DFT results

Formula; Space group; Theory; Theoretical energy band gap [eV]; measured
Cu2Sb-type MnAlGe; P4/nmm, #129; HSEsol; 0.00; band gap = 0 eV (metallic, no gap)